Calculated properties

SbBO₄ (Cmcm) by r2SCAN -> volume 10.0 Å³ per atom
VOF2 (Cc) by r²SCAN+U -> largest atomic moment 0.74 μB, magnetisation 0.00 T, lead of parallel spins over the best other order -5 meV per magnetic atom
WCeBa₂O₆ (Fm-3m) by r2SCAN -> net magnetic moment 0.20 μB per atom
RbClO4 (Pnma) by r2SCAN -> electronic permittivity by r2SCAN 2.23
FeMn₂LiF₈ (P-1), start: HSE06 by DFT (HSE06) -> band gap of the HSE06 run from which G0W0 starts 2.47 eV
LaFeAsN (P4/nmm) by r2SCAN -> volume 19.6 Å³ per atom
K2Mo3O10 (C2/c) by r2SCAN -> volume 16.3 Å³ per atom [observed: volume 16.02 Å³/atom (diffraction)]
gray As (R-3m) by PBE -> net magnetic moment 0.00 μB per atom
SnPd₅P (P4/mmm) by r2SCAN -> net magnetic moment 0.00 μB per atom
Hf₅Ge₃Te₄ (P-3m1) by r²SCAN+rVV10 -> formation energy -0.85 eV per atom
SnMg₂S₄ (Pnma) by HSEsol -> net magnetic moment 0.00 μB per atom
double perovskite MnCoY₂O₆ by r²SCAN+U -> calculated least direct gap 2.11 eV
FeU₄Si₃ (I4/mcm) by r2SCAN -> largest atomic moment 2.95 μB, magnetisation 0.11 T, size of the spin polarisation at Fermi level 28 %, lead of parallel spins over the best other order 12 meV per magnetic atom
OsKF₆ (R-3) by r²SCAN+rVV10 -> largest atomic moment 1.41 μB, magnetisation 0.00 T, lead of parallel spins over the best other order -1 meV per magnetic atom
LiMo2O4 (P-1) by r²SCAN+rVV10 -> formation energy -2.10 eV per atom
TaZrB₈ (Amm2) by r2SCAN -> formation energy -0.41 eV per atom
RhWB (Pnma) by PBE -> shear modulus 129 GPa, Young's modulus 341 GPa
Au₂CsAs (P4₁2₁2) by r2SCAN -> density 6.98 g/cm³, energy above competing phases 36 meV/atom, cohesive energy 3.01 eV/atom
CoLiP₂O₇ (P1) by r²SCAN+U -> formation energy -2.21 eV per atom
Be₄VTa (P-6m2) by r2SCAN -> bulk modulus 163 GPa
PtAgK₂Cl₆ (P2₁/c) by HSEsol -> largest atomic moment 0.49 μB, magnetisation 0.00 T
CuPb₄O₄Br (C2/m) by r²SCAN+rVV10 -> calculated least direct gap 1.50 eV
hexagonal Rb₃Sb (P6₃/mmc) by HSE06 -> calculated least direct gap 0.70 eV, density 3.16 g/cm³ [observed: Rb3Sb (cubic): density 3.64 g/cm³ (X-ray density); Rb3Sb (cubic, Li3Bi type, Fm-3m): band gap 1.0 eV (p-type)]
LiTa₂O₈As (P1) by r2SCAN -> density 5.91 g/cm³, energy above competing phases 62 meV/atom, cohesive energy 6.07 eV/atom
Al₂CuCo₃Mn₂ (Pn-3m) by r2SCAN -> formation energy -0.34 eV per atom
CsMnFeSe3 (C2221) by HSE06 -> calculated band gap 1.56 eV
Ga₃Sc₅ (R-3m) by r2SCAN -> largest atomic moment 0.49 μB, magnetisation 0.13 T, size of the spin polarisation at Fermi level 59 %, lead of parallel spins over the best other order 7 meV per magnetic atom
CoLi₂F₆ (P4₂/mnm) by r²SCAN+U -> calculated least direct gap 2.26 eV
P₂O₂F₄ (P2₁/m) by r²SCAN+D4 -> net magnetic moment 0.00 μB per atom
BePt₂Ti₃ (P2₁/m) by r²SCAN+rVV10 -> calculated band gap 0.00 eV
Li₃As (P6/mmm) by PBE -> volume 21.7 Å³ per atom [observed: Li3As (P63/mmc): volume 16.27 Å³/atom (diffraction)]
Pd₂Fr₄Br₅Cl₃ (Pmm2) by r²SCAN+rVV10 -> volume 40.8 Å³ per atom